Computed values

crystal & symmetry & case & theory & remark & result & lab value \\
\hline
GaBNP & P3m1 & - & PET-OMAD-S (machine-learned potential) & without LO-TO splitting & maximum zone-center phonon frequency (no LO-TO splitting) 1036 cm⁻¹ & - \\
CsCdTlCl$_6$ & P312 & (0001) in-plane biaxial strain of -1.5% & PBEsol & - & mean atomic volume 33.5 Å³ per atom & - \\
KZrF$_5$ & Immm & (001) in-plane biaxial strain of -1.5% & LDA & - & total energy per atom referenced to zero strain 3.950 meV atom⁻¹; direction-averaged in-plane stress σ$_{ip}$ (positive for tension) -2.400 GPa & - \\
TiCoGe & P-62m & (0001) in-plane biaxial strain of +1.2% & PET-OMat-S (machine-learned potential) & - & total energy per atom referenced to zero strain 2.462 meV atom⁻¹; direction-averaged in-plane stress σ$_{ip}$ (positive for tension) 2.410 GPa & - \\
YFe$_2$GeSi & I4mm & (001) in-plane biaxial strain of +0.75% & mBEEF & doubtful: it relaxed to a cell whose proportions differ from the given one's by over 8% & mean atomic volume 16.1 Å³ per atom & - \\
ordered Na$_{1.75}$Li$_{0.25}$Te & P-43m & - & r²SCAN & - & mean atomic volume 31.1 Å³ per atom & - \\
In$_2$AgSn$_2$ & P3m1 & - & PET-OMat-S (machine-learned potential) & doubtful: it relaxed to a cell whose proportions differ from the given one's by over 8% & mean atomic volume 27.8 Å³ per atom & - \\
KHIBr & P6$_3$mc & - & PBEsol & - & conduction-band effective mass 0.41 mₑ & - \\
V5Mo & P-3m1 & - & HISS & doubtful: it relaxed to a cell whose proportions differ from the given one's by over 8% & mean density of states in a window of roughly ±0.2 eV centred on E$_F$ 0.879 states/eV per atom & - \\
NbWTiO9 & P3m1 & - & r²SCAN & - & ΔH$_f$ -2.11 eV/atom & - \\
Rb$_4$MgP$_2$ & R-3m & - & SevenNet-0 (machine-learned potential) & without LO-TO splitting & maximum zone-center phonon frequency (no LO-TO splitting) 429 cm⁻¹ & - \\
Na2Bi2O2SSe & P4mm & +1.5% uniaxial strain along [001], other dimensions held & r²SCAN & without LO-TO splitting & maximum zone-center phonon frequency (no LO-TO splitting) 446 cm⁻¹ & - \\
AuSn & Cmcm & - & MACE-MPA-0 (machine-learned potential) & doubtful: it relaxed to a cell whose proportions differ from the given one's by over 8% & mean atomic volume 22.8 Å³ per atom & AuSn (P63/mmc): volume 22.35 Å³/atom (diffraction) \\
InBr$_3$ & C2/m & - & HSE06+D3 & - & cell length a 6.791 angstrom; lattice parameter b 11.75 angstrom; unit-cell parameter c 6.900 angstrom; theoretical density 4.509 g/cm³; average nearest-neighbor distance 2.688 angstrom; angle β between the conventional lattice vectors a and c 108.5 degrees & a = 6.646, b = 11.641, c = 6.633 Å (diffraction, on the paper's own axes), density 4.74 g/cm³ (monoclinic) \\
Mg$_2$Sb$_2$Se$_3$SI$_2$ & Cm & - & LDA & - & mean atomic volume 25.3 Å³ per atom & - \\
Bi2Te3-type In$_2$Te$_3$ & - & uniaxially strained by -2.4% along [0001] & HSE06+D3(BJ) & - & mean atomic volume 28.6 Å³ per atom & unstrained In2Te3 (F-43m): volume 35.18 Å³/atom (diffraction) \\
WMo$_8$ & I4/mmm & - & HSE06 & - & mean density of states in a window of roughly ±0.2 eV centred on E$_F$ 0.422 states/eV per atom & - \\
tetragonal AgInSe$_2$ & - & (110) in-plane biaxial strain of +0.5% & PBEsol & without LO-TO splitting & maximum zone-center phonon frequency (no LO-TO splitting) 201 cm⁻¹ & unstrained AgInSe2 (I-42d): highest zone-centre phonon 219 cm⁻¹ (single crystal, polarised far-infrared reflectivity at room temperature) \\
ordered Ga$_{2.5}$Al$_{0.5}$N$_2$Sb & P3m1 & - & PBEsol & - & ΔH$_f$ -0.33 eV/atom & - \\
K$_3$CuC$_4$N$_4$ & R3c & - & M06-SX & - & calculated E$_g$^dir 5.912 eV & - \\
AlGa3O4 & P1 & - & r²SCAN & - & average distance from Al to its 3 nearest neighbors 1.778 angstrom & - \\
Sr2CdSb2 & Cmc21 & on the lattice of Sr2MgSb2 & HSE06 & - & calculated E$_g$^dir 1.232 eV & - \\
Ni$_2$CuAl$_3$ & P-3m1 & - & MACE-MPA-0 (machine-learned potential) & without LO-TO splitting & maximum zone-center phonon frequency (no LO-TO splitting) 323 cm⁻¹ & - \\
BaIrZnIn & R3m & - & MS-B86bl & doubtful: it includes the strain energy of another functional's geometry & ΔH$_f$ -0.24 eV/atom & - \\
HfRh2Zn & Fm-3m & - & PBEsol & - & mean density of states in a window of roughly ±0.2 eV centred on E$_F$ 0.204 states/eV per atom; average Fermi velocity 4.713 10⁵ m/s & - \\
Mg$_3$Cd$_2$ZnTe$_6$ & P3m1 & - & PBEsol & doubtful & direction-averaged optical dielectric constant 7.041; average κ$_L$ at 300 K 3.752 W/m·K; in-plane (⊥ c) lattice thermal conductivity at 300 K 4.321 W/m·K; lattice thermal conductivity parallel to c (300 K) 2.615 W/m·K; isotopically pure lattice thermal conductivity κ$_{pure}$ at 300 K, averaged over x, y and z 3.827 W/m·K; polarization-averaged long-wavelength refractive index 2.653 & - \\
Hf6PtAl2 & P-62m & at 2 GPa & PBEsol & without LO-TO splitting & maximum zone-center phonon frequency (no LO-TO splitting) 323 cm⁻¹ & - \\
ordered PbMgS$_{1.5}$Se$_{0.5}$ & Pmm2 & - & GW (G₀W₀@r²SCAN) & - & calculated E$_{gap}$ 1.72 eV & - \\
CaPb$_2$Br$_5$Cl & Cm & - & LDA & doubtful: it includes the strain energy of another functional's geometry & CaPb$_2$Br$_6$–CaPb$_2$Cl$_6$ mixing energy (C2/m endmembers as reference) -3.488 meV atom⁻¹ & - \\
Cs$_2$AgAuTe$_2$ & P-6m2 & uniaxially strained by +0.5% along [0001] & BEEF-vdW & - & total energy per atom referenced to zero strain 0.060 meV atom⁻¹; uniaxial normal stress (compression negative) 0.128 GPa & - \\
Ca$_2$HFCl$_2$ & P-4m2 & - & TPSS & - & mean atomic volume 16.9 Å³ per atom & - \\
Sr$_2$FeCuO$_6$ & R-3 & - & MACE-MPA-0 (machine-learned potential) & doubtful & incompressibility 119 GPa & - \\